Computed values

[r2SCAN+rVV10] C6H4N8O3 in No. 15: atomic volume = 10 A^3/atom [observed: volume = 11.09 Å³/atom (293 K, diffraction)]
[r²SCAN] LiMnSb in No. 129: atomic volume = 23 A^3/atom
[r2SCAN+rVV10] Cs2Se6Sm2U in No. 12: atomic volume = 36 A^3/atom
[r2SCAN+rVV10] Cl6In2KTl3 in No. 12: atomic volume = 32 A^3/atom
[r2SCAN+U] As2CrLiO7 in No. 5: atomic volume = 11 A^3/atom
[r2SCAN+rVV10] AlCs6K3Sb4 in No. 194: atomic volume = 42 A^3/atom [observed: volume = 43.50 Å³/atom (diffraction)]
[r²SCAN] Br8GeLi6 in No. 225: atomic volume = 23 A^3/atom
[r2SCAN+rVV10] Rb2PbCdCl6 in Fm-3m: atomic volume = 31 A^3/atom